At the HSEsol level, Sr2ZnWO6 [C2/m, monoclinic] shows a cell volume per atom of 12 Å³/atom. Experiment gives Sr2ZnWO6 (Fm-3m) a volume of 12.59 Å³/atom (diffraction). According to r2SCAN, SrEu2Cl6 [P-3m1] has a calculated density of 3.96 g cm⁻³, an energy relative to the most stable decomposition products of 6 meV/atom and an atomization energy per atom of 4.33 eV/atom. At the r2SCAN level, EuPt4Cu [P-6m2, hexagonal] (remark: the magnetic order is undecided) shows a net magnetic moment μ of 1.1 μB per atom. At the r2SCAN level, K2Mn4S5 [C2/m, monoclinic] shows a theoretical bandgap energy of 1.9 eV. At the r2SCAN level, CuInP2Se6 [P31c, trigonal] shows a theoretical E_g (direct) of 1.11 eV. At the r²SCAN+U+rVV10 level, Cs2NaMoCl6 [R3] (remark: the magnetic order is undecided) shows a net magnetic moment μ of 0.1 μB per atom. According to PBE, V7Ir9 [I4/mmm, tetragonal] has a bulk modulus of 283 GPa. According to r²SCAN+rVV10, BaNiSb [P6_3/mmc, hexagonal] has a cell volume per atom of 28 Å³/atom.